Calculated properties

compound  symmetry  case  theory  remark  result  measured
hexagonal BaGeSi3O9  P-6c2, #188  -  MACE-MPA-0 (machine-learned potential)  -  E_f -2.8 eV atom⁻¹  -
trigonal HfWN2  P-3m1, #164  -  PET-OMat-S (machine-learned potential)  -  E_f -0.8 eV atom⁻¹  -
monoclinic TaCu  C2/m, #12  +2% biaxial strain in (010), no Poisson relaxation  MACE-MPA-0 (machine-learned potential)  -  E_strained − E_unstrained 12.51 meV atom⁻¹; average in-plane stress (tensile positive) 6.208 GPa  -
orthorhombic Pb3Si5  Amm2, #38  -  LDA  without LO-TO splitting  highest-frequency Γ mode without LO–TO splitting 443 1/cm  -
cubic LaAlO3  Pm-3m  -0.5% biaxial strain in the (001) plane  LAK  -  calculated bandgap 4.0 eV  unstrained LaAlO3 (perovskite, R-3c): band gap 5.6 eV
monoclinic Ga2AlN2Sb  Cm, #8  -  PET-MAD-S 1.6 (machine-learned potential)  -  bulk modulus 108 GPa  -
hexagonal Au6CSi2  P-62m, #189  at a pressure of 8 GPa  PET-OMat-S (machine-learned potential)  -  mean atomic volume 16 Å3/atom  -
hexagonal close-packed zinc metal  -  at a pressure of 2 GPa  vdW-DF-cx  -  mean atomic volume 14 Å3/atom  Zn (P63/mmc) at ambient pressure: volume 15.21 Å³/atom (diffraction)
trigonal Ge3Si2C3  P3m1, #156  -  rev-vdW-DF2  -  E_f 0.3 eV atom⁻¹  -
trigonal Ag2BiGaO4  P-3m1, #164  -  MACE-MPA-0 (machine-learned potential)  -  bulk modulus 96 GPa  -
monoclinic Sc3AlN4  C2/m, #12  -2.4% biaxial strain in (001), no Poisson relaxation  PET-OMat-S (machine-learned potential)  without LO-TO splitting  highest-frequency Γ mode without LO–TO splitting 693 1/cm  -
rhombohedral PbCdTe2  R-3m, #166  -  GGA-PBEsol  -  E_f -0.3 eV atom⁻¹  -
cubic Mo4GaTe8  F-43m, #216  biaxial ε_∥ = +2%, (001) plane  GGA-PBEsol  -  magnetization M 0.1 Bohr magnetons per atom  -
orthorhombic YScAlN3  Imm2, #44  -  LDA  without LO-TO splitting  highest-frequency Γ mode without LO–TO splitting 617 1/cm  -
monoclinic Co2WReO8  P2, #3  -  GGA-PBE  -  Re-site bond length averaged over the 6 nearest neighbours 1.948 Å  -
Mn2PdCu3O6  C2  -  PBE+U  -  magnetization M 0.6 Bohr magnetons per atom  -
tetragonal Sr2ScNbO6  P4/mmm, #123  -  GGA-PBEsol  -  E_f -3.2 eV atom⁻¹  -
rhombohedral GaScAl2O6  R3, #146  biaxial ε_∥ = -0.8%, (11-20) plane  GGA-PBE  -  E_strained − E_unstrained 1.551 meV atom⁻¹; average in-plane stress (tensile positive) -2.906 GPa  -
rhombohedral ReSSe  R3m, #160  -  LDA (VWN)  -  DOS near E_F (about ±0.2 eV) 0.677 states/eV per atom; ⟨v_F⟩ 3.596 10⁵ m/s  -
ZrHfN2  P-6m2  -  GGA-PBE  -  DOS near E_F (about ±0.2 eV) 0.269 states/eV per atom; modulus of rigidity (Hill average) 150.9 GPa; modulus of elasticity (Hill average) 378.0 GPa; C11 495.8 GPa; C12 144.6 GPa; C13 121.1 GPa  -
monoclinic Sc3YB2N6  Cm, #8  -3% biaxial strain in (100), no Poisson relaxation  r2SCAN+rVV10  -  m_h* (harmonic average over directions) 1.435 mₑ  -
Ti2NBr  P-6m2  -2% biaxial strain in the (0001) plane  PET-OMat-S (machine-learned potential)  -  wavenumber of the lowest-lying optical phonon at the Brillouin zone centre (negative if imaginary) 179.9 1/cm  -
monoclinic CdHgIn2Al2O8  Pm, #6  biaxial ε_∥ = -0.8%, (001) plane  AM05  -  calculated direct band gap 0.573 eV  -
monoclinic Al3B5As8  Cm, #8  -  PET-MAD-S 1.6 (machine-learned potential)  -  mean atomic volume 17 Å3/atom  -
rhombohedral Co3Ir2Si10  R-3m, #166  biaxial ε_∥ = -2.4%, (010) plane  PET-OMat-S (machine-learned potential)  -  E_strained − E_unstrained 12.00 meV atom⁻¹; average in-plane stress (tensile positive) -5.903 GPa  -
trigonal HfTaAlC  P-3m1, #164  in the TiTaAlC lattice  GGA-PBE  -  DOS near E_F (about ±0.2 eV) 0.315 states/eV per atom  -
CoPt3GeSi3  Pm  -  PW91  -  DOS near E_F (about ±0.2 eV) 0.305 states/eV per atom  -
hexagonal beryllium  P63/mmc, #194  biaxial ε_∥ = +0.8%, (0001) plane  WC  -  DOS near E_F (about ±0.2 eV) 0.061 states/eV per atom  -
wurtzite GaN  P63mc  -1% biaxial strain in the (0001) plane  GGA-PBE  without LO-TO splitting  highest-frequency Γ mode without LO–TO splitting 665 1/cm  unstrained GaN (P63mc): highest zone-centre phonon 692 cm⁻¹ (300 K, inelastic x-ray scattering)
orthorhombic MnFe2Pt3Ni6  Pmm2, #25  [001], [100] shear strain component = +4.5%  GGA-PBEsol  -  mean nearest-neighbour (NN) spacing 2.504 Å; shortest Mn nearest-neighbour distance 2.527 Å; longest Mn–neighbour distance in the first coordination sphere 2.681 Å  -
PbMgS2  R3m  -  rev-vdW-DF2  -  mean atomic volume 28 Å3/atom  -
Ge11C  P3m1  -  MACE-MPA-0 (machine-learned potential)  -  modulus of rigidity (Hill average) 36.41 GPa; modulus of elasticity (Hill average) 92.71 GPa; C11 126.4 GPa; C12 44.95 GPa; C13 35.33 GPa; C33 128.9 GPa  -